DFT (PBEsol) predicts that a two-dimensional (2D) nanosheet of S4TaW (uniaxial strain of +1.5% in the sheet plane, transverse to the shortest primitive vector) has a vacuum work function of 5.88 eV. hybrid DFT (HSE06) predicts that hexagonal S2W (P63/mmc) (using the WSe2 cell parameters) has a computed band gap Eg of 1.12 eV. When unstrained S2W (2H, P63/mmc) is measured, the band gap is 1.35 eV (single crystal, 300 K, indirect, optical absorption). DFT (PBE) predicts that rhombohedral Na4PdPt (R-3m) (remark: doubtful: it includes the strain energy of another functional's geometry) has a heat of formation of 0.07 eV atom⁻¹. DFT (PBEsol) predicts that tetragonal Cu2InSb (P4/mmm) has a mean Fermi speed of 9.814 10⁵ m/s. DFT (PBEsol) gives a two-dimensional (2D) nanosheet of Bi2GeTe4 (ΔL/L0 = +1% along the in-plane direction orthogonal to a shortest lattice vector, other dimensions clamped) (remark: doubtful) a CBM depth below vacuum of 4.49 eV. DFT (LDA) gives a two-dimensional (2D) nanosheet of GaInSSe a computed min. direct gap of 1.341 eV. DFT (r2SCAN) predicts that monoclinic Ge5N8Si (Pm) (+1.6% isotropic strain within the (001) plane) has a mean atomic volume of 12.2 Å³/atom. DFT (PBEsol) gives hexagonal MgS (P63mc) (at a pressure of 6 GPa) a mean atomic volume of 20.7 Å³/atom. As measured, MgS (Fm-3m) at ambient pressure has a volume of 17.61 Å³/atom (diffraction). HSE06@PBE predicts that trigonal SeTeZn2 (P3m1) (+0.75% isotropic strain within the (11-20) plane) has a computed min. direct gap of 1.135 eV. Experimentally, unstrained ZnSe0.5Te0.5 (alloy, F-43m) has a band gap of 2.12 eV. rev-vdW-DF2 predicts that orthorhombic Mo3S2Te6V (Pmm2) (-3% isotropic strain within the (010) plane) has a maximum first-shell Te–neighbour separation r_max of 2.737 Å and a lattice strain Δd/d0 of the (010) planes of 2.514 %. PET-OMat-S (machine-learned potential) predicts that cubic Al3InNi4 (Im-3m) has a mean atomic volume of 13.0 Å³/atom. DFT (PBEsol) predicts that InScZnO4 (R3m) has a CBM effective mass of 0.26 m_e.